Ba3P2O2Se6 (space group P-3m1) was studied in BLYP, where its calculated smallest direct gap equals 1.219 eV. ScAgSe2 (space group P-3m1, #164) ((10-10) plane strained biaxially by +0.75%) was studied in HSE06, where its calculated smallest direct gap equals 2.288 eV, its hole mass (harmonic mean over directions) equals 0.300 m_e, its energy relative to the unstrained cell equals 0.736 meV/atom and its mean in-plane stress, positive in tension equals 0.768 GPa. In2Sc3GaN6 (space group Pm, #6) was studied in LDA, where its calculated smallest direct gap equals 1.403 eV. Ba3Sc2Bi4 (space group C2/m, #12) ((100) plane strained biaxially by -1.5%) was studied in PBEsol, where its calculated smallest direct gap equals 0.312 eV. C2N4O4Te3 (space group C2/c) (-2.4% uniaxial strain along [010]) was studied in r²SCAN, where its calculated smallest direct gap equals 0.835 eV. C2N2Te2 (space group P212121, #19) (external pressure of 2 GPa) was studied in rev-vdW-DF2, where its calculated smallest direct gap equals 1.783 eV. Experiment gives unstrained Ar (Fm-3m) a band gap of 14.2 eV (exciton series limit in absorption and reflection). Within SCAN+rVV10, fcc Ar ((111) plane strained biaxially by +0.8%) is found to have a calculated smallest direct gap of 9.542 eV. Within HSE06+D3, PF3 (space group Ama2) (+1.5% biaxial strain in the (100) plane) is found to have a calculated smallest direct gap of 7.526 eV, a hole mass (harmonic mean over directions) of 5.142 m_e, an energy relative to the unstrained cell of -0.389 meV/atom and a mean in-plane stress, positive in tension of 0.195 GPa.